[GGA-PBEsol] Ce₂Se₂BrCl [P4̄m2], ε_[001] = -2%, uniaxial: volume per atom = 24.0 Å3/atom
[CAM-B3LYP] Zn₄O₃Te [I4̄2m] (remark: doubtful): calculated direct band gap = 4.180 eV
[HSE06+D3] C₄H₅F₃O₃ [P1̄], under 4.5 GPa: maximum distance from C to its first-shell neighbors = 1.527 angstrom, dilatation ΔV/V = -16.36 %
[HSE06+D3] Ga2O2ClBr [Pmm2]: volume per atom = 17.2 Å3/atom
[HSE12s] SnSe (tin selenide) [P6₃/mmc]: calculated band gap = 0.00 eV [experiment: SnSe (Pnma): band gap = 0.88 eV (polycrystal, 95% dense, UV-Vis-NIR reflectance)]
[HSE06 hybrid DFT] GaFeNi₂N [P4/mmm]: volume per atom = 10.9 Å3/atom
[r2SCAN meta-GGA] Zn₄Sn₃SeTe₆ [C2/m]: density of states within about 0.4 eV of the Fermi energy = 0.211 states/eV per atom
[GGA-PBEsol] CoCs₅SeO₂ [P4/mmm]: max. atomic spin moment ms = 1.727 Bohr magnetons
[HSE06 hybrid DFT] ScGe₂SbTe₅ [P3m1], under 1 GPa: calculated band gap = 0.60 eV
[GGA-PBEsol] In₃AgNiRh [Amm2], (001)-plane biaxial strain: -2% (remark: doubtful): strain-induced change in total energy = 8.903 meV/atom
[HSE06 hybrid DFT] SnMn₂MgO₆ [R3]: net magnetization = 0.80 μ_B/atom
[GGA-PBEsol] CaPb₂NSb [P4/mmm]: density of states within about 0.2 eV of the Fermi energy = 0.378 states/eV per atom
[HSE06 hybrid DFT] CeNF [R3̄m], +5.4% [11̄00]/[0001] shear strain: calculated direct band gap = 2.251 eV, strain-induced change in total energy = 9.545 meV/atom, shear stress component = 3.967 GPa
[EAM (force field)] WTi₂Zr [P4/mmm]: stiffness matrix element C44 = 97.03 GPa, Poisson's ratio (Hill) = 0.335, polycrystalline longitudinal sound velocity = 5.210 km/s, S-wave velocity of the polycrystalline material = 2.593 km/s, Debye temperature from elastic constants = 330.8 K
[GGA-PBEsol] NiLi₂Br₅ [Cm]: volume per atom = 24.4 Å3/atom
[r2SCAN meta-GGA] Ta₂Ag₂Se₅S [Cm]: distance from sulfur to the closest atom in its first coordination shell = 2.542 angstrom, maximum distance from S to its first-shell neighbors = 2.695 angstrom
[PET-OMat-S (machine-learned potential)] Al₂NiCo₄Ru [R3̄m]: GH = 53.07 GPa, Young's modulus (Voigt–Reuss–Hill average) = 145.3 GPa, stiffness matrix element C11 = 324.5 GPa, stiffness matrix element C12 = 132.7 GPa, stiffness matrix element C13 = 96.28 GPa, stiffness matrix element C33 = 367.6 GPa
[GGA-PBEsol] InLi₂BS₄ [Aem2]: volume per atom = 18.6 Å3/atom
[r2SCAN meta-GGA] La2Au6Al [P-3m1]: density of states within about 0.2 eV of the Fermi energy = 0.410 states/eV per atom
[GGA-PBEsol] Al₂SrRa₂As₄ [C2/m]: ρ = 5.784 g/cm3, average nearest-neighbor distance ⟨dNN⟩ = 2.731 angstrom, lattice parameter a = 16.32 angstrom, b-axis length = 4.210 angstrom, c lattice constant = 7.960 angstrom, cell angle beta (conventional cell) = 110.4 degrees
[r2SCAN meta-GGA] Cd₂CuC₁₀N₄O₈H₁₄Cl₄ [P1̄]: GH = 7.42 GPa, Young's modulus (Voigt–Reuss–Hill average) = 19.61 GPa, max. atomic spin moment ms = 0.690 Bohr magnetons, Poisson's ratio (Hill) = 0.322, polycrystalline longitudinal sound velocity = 3.491 km/s, S-wave velocity of the polycrystalline material = 1.788 km/s
[HSE06 hybrid DFT] ZnY₃Mg₃Si₂ [P6̄2m]: density of states within about 0.2 eV of the Fermi energy = 0.387 states/eV per atom
[GGA-PBEsol] BaPt2Si [Pmmn]: density of states within about 0.2 eV of the Fermi energy = 0.365 states/eV per atom
[PET-OMAD-S (machine-learned potential)] Sc₄CSeS₂ [Cccm]: B0 = 105 GPa
[HISS] Ru₂InYO₇ [Imma] (remark: not the ground state; doubtful): calculated band gap = 2.08 eV
[HSE06 hybrid DFT] Co₂Ag₂In₃Sb₃ [P3m1], ε_[11̄00] = -3.6%, uniaxial: volume per atom = 21.1 Å3/atom
[r2SCAN meta-GGA] wolframite nickel tungstate: volume per atom = 10.6 Å3/atom [experiment: volume = 10.65 Å³/atom (diffraction)]
[MACE-MPA-0 (machine-learned potential)] ScAl2BP4 [Imm2]: ΔHf = -0.29 eV per atom
[GGA-PBEsol] NpSi₂ (neptunium disilicide) [C2/c], ε_[010] = +2.4%, uniaxial: lattice parameter a = 5.499 angstrom, b-axis length = 5.612 angstrom, c lattice constant = 7.458 angstrom, ρ = 9.071 g/cm3, average nearest-neighbor distance ⟨dNN⟩ = 2.509 angstrom, distance from neptunium to the closest atom in its first coordination shell = 2.971 angstrom [experiment: unstrained NpSi2 (ThSi2 type, I41/amd): density = 9.03 g/cm³ (X-ray)]
[SevenNet-0 (machine-learned potential)] Mo₆ZrHfN₈ [Fmmm] (remark: without LO-TO splitting): highest optical phonon frequency at Γ = 635 cm-1
[HSE06 hybrid DFT] In₇P₂AsSb₄ [R3m]: calculated band gap = 0.00 eV
[rVV10] TaZrSe₂Te₂ [P3̄m1], under 1.5 GPa: density of states within about 0.2 eV of the Fermi energy = 0.507 states/eV per atom